Formula & Space group & Method & Result & expt. \\
\hline
SiH3Cl & Cmc21 & r²SCAN+D4 & density ρ 1.38 g/cm3; E$_{hull}$ (compound itself excluded from the hull) -4 meV per atom & - \\
Ta2Ni & P6222 & DFT-PBE & formation enthalpy -0.2 eV atom⁻¹ & - \\
GdTe$_{2}$O$_{5}$Cl & Pmma & r²SCAN+rVV10 & net spin moment 0.0 Bohr magnetons per atom & - \\
CdFeSc$_{4}$O$_{8}$ & F$\bar{4}$3m & r²SCAN+U & volume 13 Å^3/atom & - \\
KAg$_{2}$F$_{7}$ & C2/c & DFT-r2SCAN & computed band-gap energy 1.6 eV & - \\
Na2LaYS4 & R-3m & DFT-HSE06 & computed smallest direct band-gap energy E$_{g}$,dir 3.63 eV & - \\
Li$_{4}$Ni$_{5}$O$_{10}$ & C2/m & DFT-r2SCAN & formation enthalpy -1.5 eV atom⁻¹ & - \\
LiBiF6 & R-3 & DFT-PBE & density ρ 4.49 g/cm3; E$_{hull}$ (compound itself excluded from the hull) -97 meV per atom; cohesion energy 3.56 eV atom⁻¹ & - \\
InSnTe & P4/nmm & r²SCAN+rVV10 & computed band-gap energy 0.0 eV & - \\
K$_{3}$GdSb$_{2}$ & I$\bar{4}$2d & the learned potential PET-OMATPES, at its own relaxed structure and not DFT's & MLIP-relaxed volume 40.99 Å^3/atom; MLFF formation energy at the MLFF-optimized geometry -0.768 eV atom⁻¹; MLIP E$_{hull}$ (MLIP-relaxed structure) 97 meV per atom & - \\
PbLuO$_{2}$F & P2$_{1}$/c & DFT-HSE06 & computed band-gap energy 3.9 eV & - \\
LaReN$_{2}$ & I$\bar{4}$2d & DFT-PBE & density ρ 9.97 g/cm3; cohesion energy 6.06 eV atom⁻¹; electronic density of states at the Fermi level N(E$_{F}$) 0.65 per eV per atom & - \\
AgCuS & Cmcm & r²SCAN+rVV10 & density ρ 6.09 g/cm3; E$_{hull}$ (compound itself excluded from the hull) 46 meV per atom; cohesion energy 3.61 eV atom⁻¹ & density = 6.194 g/cm³ (stromeyerite, X-ray density) \\
TlTaWO$_{6}$ & Ima2 & DFT-r2SCAN & net spin moment 0.0 Bohr magnetons per atom & - \\
BeClF & I$\bar{4}$ & r²SCAN0 & computed band-gap energy 8.9 eV & - \\
Li$_{3}$Mg$_{3}$Cu & R3m & DFT-r2SCAN & volume 18 Å^3/atom & - \\
Mg(OH)Cl (magnesium hydroxychloride) & P6$_{3}$mc & r²SCAN+rVV10, harmonic & frequency of the lowest-lying optic mode at the Brillouin-zone centre (r²SCAN, imaginary taken as negative) 51 cm⁻¹; r2SCAN frequency of the highest-lying Γ phonon before the LO-TO correction 3720 cm⁻¹; softest cell-doubling zone-boundary phonon in r2SCAN (imaginary frequencies given as negative) 36 cm⁻¹; phonon ω$_{min}$ (r2SCAN, negative if imaginary, else 0) 0 cm⁻¹; maximum phonon wavenumber at the r2SCAN level 3720 cm⁻¹; phonon DOS centroid (r2SCAN) 638 cm⁻¹ & - \\
Li2ThN2 & P-3m1 & DFT-HSE06 & computed smallest direct band-gap energy E$_{g}$,dir 3.47 eV & - \\
Sr(ClO$_{2}$)$_{2}$ (strontium chlorite) & Ccce & r²SCAN+rVV10 & computed band-gap energy 2.7 eV & - \\
SiAs$_{2}$ (silicon diarsenide) & P3 & r²SCAN+rVV10 & formation enthalpy 0.0 eV atom⁻¹ & SiAs2 (Pbam): formation enthalpy = -11.1 kJ/mol (298 K, direct synthesis drop calorimetry) \\
AgNiF$_{6}$ & P$\bar{1}$ & r²SCAN+U & density ρ 4.85 g/cm3; E$_{hull}$ (compound itself excluded from the hull) 24 meV per atom & - \\
KLiHfF6 & P42/mmc & DFT-PBE & computed band-gap energy 7.3 eV & - \\
La2GaAlO6 & C2/m & DFT-r2SCAN & formation enthalpy -3.3 eV atom⁻¹ & - \\
Ag$_{5}$Cd$_{2}$O$_{6}$ & P$\bar{3}$1m & DFT-r2SCAN & net spin moment 0.2 Bohr magnetons per atom & - \\